tetragonal Mn₃CoSn₈ intermetallic (space group No. 89) | optB86b-vdW | density of states within about 0.4 eV of the Fermi level: 0.746 states/eV per atom | spin polarisation near the Fermi level: -12.30 % | largest spin moment on one atom: 3.320 μB
monoclinic SrLaZn₂Si₂ (strontium lanthanum zinc silicide) (space group No. 12) | SOGGA | density of states within about 0.4 eV of the Fermi level: 0.406 states/eV per atom
CaMgSn (space group Pnma) | LDA | density of states within about 0.4 eV of the Fermi level: 0.190 states/eV per atom
orthorhombic Ti₃Ta₆Mo₂W intermetallic (space group No. 71) | LDA | density of states within about 0.4 eV of the Fermi level: 1.174 states/eV per atom
hexagonal CuS (copper(II) sulfide) (space group No. 186) | r²SCAN | density of states within about 0.4 eV of the Fermi level: 0.772 states/eV per atom
orthorhombic Ga₄N₂AsSb (space group No. 25) | GGA-PBEsol | density of states within about 0.4 eV of the Fermi level: 0.184 states/eV per atom | highest zone-centre vibration of the computed cell: 591.6 cm⁻¹
tetragonal CrWSb₄ (chromium tungsten antimonide) (space group No. 97) | r²SCAN | density of states within about 0.4 eV of the Fermi level: 0.573 states/eV per atom | spin polarisation near the Fermi level: 2.09 % | highest zone-centre vibration of the computed cell: 183.6 cm⁻¹ | largest spin moment on one atom: 3.339 μB | energy of mixing from CrSb2 and WSb2 in the I4/mcm structure: -11.92 meV/atom
orthorhombic MoRuAu intermetallic (space group No. 42) | r²SCAN | density of states within about 0.4 eV of the Fermi level: 0.751 states/eV per atom | highest zone-centre vibration of the computed cell: 238.9 cm⁻¹
tetragonal CaAg₂In intermetallic (space group No. 139) | GGA-PBEsol | density of states within about 0.4 eV of the Fermi level: 0.413 states/eV per atom
Ti4NbVSi4 (space group P4/m) | SCAN | density of states within about 0.4 eV of the Fermi level: 0.535 states/eV per atom
cubic Mn₃GaC (manganese gallium carbide) (space group No. 221) | HISS | density of states within about 0.4 eV of the Fermi level: 0.129 states/eV per atom | spin polarisation near the Fermi level: 62.98 % | largest spin moment on one atom: 3.979 μB [lab value: ordered moment 1.54 μB (powder, for Mn, 150 K, neutron diffraction)]
monoclinic MoIr₅ intermetallic (space group No. 10) | r2SCAN+rVV10 | density of states within about 0.4 eV of the Fermi level: 0.655 states/eV per atom
SrPdAuSiGe (space group C2) | GAM | density of states within about 0.4 eV of the Fermi level: 0.448 states/eV per atom | energy of mixing from SrPdAuSi2 and SrPdAuGe2 in the I-4m2 structure: 4.798 meV/atom
rock-salt cadmium oxide | vdW-DF3-opt1 | density of states within about 0.4 eV of the Fermi level: 0.310 states/eV per atom
orthorhombic Ba₆NaCd₂In₃ intermetallic (space group No. 71) | HISS | density of states within about 0.4 eV of the Fermi level: 0.676 states/eV per atom
monoclinic Pd₂PtSn₄ intermetallic (space group No. 12) | GGA-PBEsol | density of states within about 0.4 eV of the Fermi level: 0.355 states/eV per atom | shear modulus (Hill average): 38.41 GPa | Young's modulus (Hill average): 103.7 GPa | highest zone-centre vibration of the computed cell: 197.5 cm⁻¹ | energy of mixing from Pd3Sn4 and Pt3Sn4 in the C2/m structure: -20.36 meV/atom | Poisson's ratio (Hill average): 0.350
monoclinic La₃Bi₆SbAs₂ (space group No. 12), -0.5% (010) biaxial strain | MVS | density of states within about 0.4 eV of the Fermi level: 0.534 states/eV per atom
orthorhombic TiZn intermetallic (space group No. 51), at the lattice parameters of TiAl | TPSS | density of states within about 0.4 eV of the Fermi level: 0.999 states/eV per atom
orthorhombic CoGe₂ (cobalt digermanide) (space group No. 64), strained +5.4% in shear between [001] and [100] | r2SCAN+rVV10 | density of states within about 0.4 eV of the Fermi level: 0.395 states/eV per atom | energy relative to the unstrained cell: 9.519 meV/atom | shear stress: 4.041 GPa
trigonal Nb₄S₃Se₅ (space group No. 156), [11̄00] axis strained uniaxially by +2.4% | LDA | density of states within about 0.4 eV of the Fermi level: 0.744 states/eV per atom
tetragonal ZrNbN₂ (zirconium niobium nitride) (space group No. 123) | LAK | density of states within about 0.4 eV of the Fermi level: 0.468 states/eV per atom
MoRuRhSi (space group I4/mmm) | r²SCAN | density of states within about 0.4 eV of the Fermi level: 0.383 states/eV per atom | highest zone-centre vibration of the computed cell: 387.7 cm⁻¹
orthorhombic Ca₂Zn₄B₄ON (space group No. 65) | GGA-PBEsol | density of states within about 0.4 eV of the Fermi level: 0.231 states/eV per atom | shear modulus (Hill average): 76.27 GPa | Young's modulus (Hill average): 188.6 GPa | Poisson's ratio (Hill average): 0.236 | longitudinal speed of sound in a polycrystal: 6.776 km/s | transverse speed of sound in a polycrystal: 3.981 km/s
Co2NiIn3 (space group P4/mmm) | LDA | density of states within about 0.4 eV of the Fermi level: 0.777 states/eV per atom | spin polarisation near the Fermi level: -10.78 % | largest spin moment on one atom: 0.504 μB
orthorhombic Pd₆In₃Tl₂Ga intermetallic (space group No. 65) | r2SCAN+SOC | density of states within about 0.4 eV of the Fermi level: 0.334 states/eV per atom
rhombohedral SrCaRh₃Mg intermetallic (space group No. 160) | TPSS (remark: doubtful: the average over energy may be far from the value at the Fermi level itself, and can even change the other way) | density of states within about 0.4 eV of the Fermi level: 0.907 states/eV per atom
orthorhombic HfNbTa₂Ge₂ (hafnium niobium tantalum germanide) (space group No. 63) | r²SCAN | density of states within about 0.4 eV of the Fermi level: 0.405 states/eV per atom
monoclinic Ru₂Co₂Ni intermetallic (space group No. 10) | HSEsol (remark: doubtful: the cell isn't fully relaxed) | density of states within about 0.4 eV of the Fermi level: 0.471 states/eV per atom | spin polarisation near the Fermi level: -4.91 % | largest spin moment on one atom: 2.222 μB | energy of mixing from Ru2Co3 and Ru2Ni3 in the R-3m structure: -13.93 meV/atom
trigonal Ta₄Se₃S₅ (space group No. 156), at the lattice parameters of Pd₄Se₃S₅ | LDA | density of states within about 0.4 eV of the Fermi level: 0.661 states/eV per atom
monoclinic Ni₅PdB₆ (nickel palladium boride) (space group No. 8) | GGA-PBEsol | density of states within about 0.4 eV of the Fermi level: 0.311 states/eV per atom | shear modulus (Hill average): 74.09 GPa | Young's modulus (Hill average): 198.2 GPa | Poisson's ratio (Hill average): 0.337 | longitudinal speed of sound in a polycrystal: 6.500 km/s | transverse speed of sound in a polycrystal: 3.220 km/s
Sc2MoGa3 (space group R-3m) | r²SCAN | density of states within about 0.4 eV of the Fermi level: 0.623 states/eV per atom | highest zone-centre vibration of the computed cell: 322.1 cm⁻¹
tetragonal TiGaN₂ (titanium gallium nitride) (space group No. 123) | LDA (VWN) | density of states within about 0.4 eV of the Fermi level: 0.353 states/eV per atom